We ran PBEsol on hexagonal Pd2Ge (space group No. 189) and found that its B_0 is 179 GPa.
When cubic BN is calculated with r²SCAN, the B_0 is 392 GPa. Experimentally, it has a bulk modulus of 400 GPa (zinc blende, 300 K).
We ran r²SCAN+rVV10 on Dy3GaO6 (space group Cmc21) and found that its B_0 is 162 GPa.
When LaAgO2 (space group R-3m) is calculated with r²SCAN, the B_0 is 99 GPa.
When YZrO3 (space group No. 5) is calculated with r²SCAN, the B_0 is 168 GPa.
We ran r²SCAN+rVV10 on Na3SnF7 (space group No. 8) and found that its B_0 is 48 GPa.
We ran r²SCAN+rVV10 on TmGaTe2 (space group No. 166) and found that its B_0 is 36 GPa.
When NbBr4Cl (space group No. 2) is calculated with r²SCAN+rVV10, the B_0 is 13 GPa.
We ran r²SCAN on SrCoRuO5 (space group No. 14) and found that its B_0 is 117 GPa.
We ran r²SCAN on Hf4CN3 (space group No. 166) and found that its B_0 is 271 GPa.
When Cs3BaEu4Mo8O32 (space group No. 22) is calculated with r²SCAN, the B_0 is 50 GPa.
We ran r²SCAN on Lu2Mn2Si2C (space group No. 12) and found that its B_0 is 107 GPa.
When Cu3MgFe2O8 (space group R-3m) is calculated with r²SCAN+U+rVV10, the B_0 is 194 GPa.
When Y2Ag5Al5 (space group No. 47) is calculated with r²SCAN, the B_0 is 99 GPa.
When Cd3Te2S (space group No. 44) is calculated with r²SCAN+rVV10, the B_0 is 48 GPa.
When calcium ferrite (CaFe2O4) is calculated with r²SCAN+U+rVV10, the B_0 is 183 GPa. In experiments on it, the bulk modulus is 181 GPa (synchrotron powder diffraction in a diamond anvil cell).
When W2OsB2 (space group Pnnm) is calculated with r²SCAN, the B_0 is 365 GPa.
We ran r²SCAN on Zr2TiN (space group No. 20) and found that its B_0 is 146 GPa.
We ran r²SCAN on C14 MgIr2 and found that its B_0 is 217 GPa.
We ran r²SCAN on ZrCuGa2 (space group No. 123) and found that its B_0 is 121 GPa.
When Fe5Pd (space group No. 65) is calculated with r²SCAN, the B_0 is 176 GPa.
We ran r²SCAN on Zr2Tc3Si4 (space group No. 15) and found that its B_0 is 205 GPa.
When BaCu3Sb2 (space group C2/m) is calculated with r²SCAN+rVV10, the B_0 is 57 GPa.
We ran r²SCAN+rVV10 on BeP2 (space group No. 15) and found that its B_0 is 97 GPa.